Task: estimate the DFT (LDA) result for cubic lithium niobate (remark: without LO-TO splitting).
Answer: highest optical phonon frequency at Γ 598 cm^-1
Experimentally, LiNbO3 (R-3) has a highest zone-centre phonon of 738 cm⁻¹ (powder, Raman scattering).

Task: estimate the DFT (r2SCAN) result for In2GaNAs2 (P3m1) (remark: without LO-TO splitting).
Answer: highest optical phonon frequency at Γ 592 cm^-1

Q: What does PET-OMAD-S (machine-learned potential) give for a sheet of carbon (uniaxial strain of -1% in the sheet plane, transverse to the shortest primitive vector) (remark: without LO-TO splitting)?
A: The highest optical phonon frequency at Γ is 1605 cm^-1.

Q: What does MACE-MPA-0 (machine-learned potential) give for MnCoNi (I4mm, tetragonal) (remark: without LO-TO splitting)?
A: The highest optical phonon frequency at Γ is 204 cm^-1.

Task: estimate the SevenNet-0+D3(BJ) (machine-learned potential) result for Ti<sub>2</sub>N<sub>2</sub>IBr (Pmm2, orthorhombic) (remark: without LO-TO splitting).
Answer: highest optical phonon frequency at Γ 499 cm^-1

Task: estimate the EAM (force field) result for L12-ordered Au<sub>3</sub>Cu (remark: without LO-TO splitting).
Answer: highest optical phonon frequency at Γ 155 cm^-1

Task: estimate the EAM (force field) result for Fe<sub>2</sub>CoNi (P4/mmm, tetragonal) (remark: doubtful: it relaxed to a cell whose proportions differ from the given one's by over 8%; without LO-TO splitting).
Answer: highest optical phonon frequency at Γ 284 cm^-1

Task: estimate the PBE+D3(BJ) result for CdI2-type hafnium diselenide (under 4 GPa pressure) (remark: without LO-TO splitting).
Answer: highest optical phonon frequency at Γ 233 cm^-1

Q: What does DFT (r2SCAN) give for indium phosphide (remark: without LO-TO splitting)?
A: The highest optical phonon frequency at Γ is 296 cm^-1.
Experimentally, it has a highest zone-centre phonon of 306.9 cm⁻¹ (zinc blende (B3), confocal micro-Raman).

Task: estimate the PET-OMat-S (machine-learned potential) result for 2H-gold (under biaxial strain of -1.6% in the (11-20) plane) (remark: without LO-TO splitting).
Answer: highest optical phonon frequency at Γ 140 cm^-1

Q: What does DFT (LDA) give for cupric oxide (P4<sub>2</sub>/mmc, tetragonal) (remark: without LO-TO splitting)?
A: The highest optical phonon frequency at Γ is 563 cm^-1.
Experimentally, CuO (monoclinic (tenorite), C2/c) has a highest zone-centre phonon of 625 cm⁻¹ (powder, 300 K, Raman spectroscopy).

Task: estimate the PET-OMAD-S (machine-learned potential) result for BaCd<sub>2</sub>Sb<sub>2</sub> (P-3m1, trigonal) (remark: without LO-TO splitting).
Answer: highest optical phonon frequency at Γ 138 cm^-1